Calculated properties

With r²SCAN+U+rVV10 and HSE06, we obtain for CdI2-type VI₂ an optical permittivity ε_opt of 4.51, a phonon contribution to the static permittivity of 0.81, a RI of 2.12, a linear birefringence of 0.216, an optical reflectivity at photon energies below Eg of 0.129 and an electronic polarizability of 12.6 Å³ per formula unit.
Calculations on Ba2CrTaS6 [R-3m] with r²SCAN and PBEsol+U (remark: has imaginary modes) yield an optical permittivity ε_opt of 10.8, a RI of 3.29, a linear birefringence of 0.269, an optical reflectivity at photon energies below Eg of 0.285, an electronic polarizability of 42.2 Å³ per formula unit and a highest polar longitudinal optical phonon frequency of 404 cm^-1.
Calculations on vacancy-ordered double perovskite PtCs₂Cl₆ [Fm-3m, No. 225] with HSE06 yield an optical permittivity ε_opt of 3.10, a RI of 1.76, a linear birefringence of 0.000, an optical reflectivity at photon energies below Eg of 0.076 and an electronic polarizability of 25.6 Å³ per formula unit. In experiments on it, the refractive index is 1.757 (on a powder).
With r2SCAN, we obtain for Mg₂CaSr₃Ba₂Si₄O₁₆ [Pm, No. 6] (remark: has imaginary modes) an optical permittivity ε_opt of 3.15, a RI of 1.78, a linear birefringence of 0.041, an optical reflectivity at photon energies below Eg of 0.078, an electronic polarizability of 36.1 Å³ per formula unit and a highest polar longitudinal optical phonon frequency of 1081 cm^-1.